1. rock-salt CsF (Fm-3m): B3LYP bulk modulus 21 GPa [experimental value: bulk modulus = 25 GPa (295 K, average of room-temperature measurements in Landolt-Börnstein)]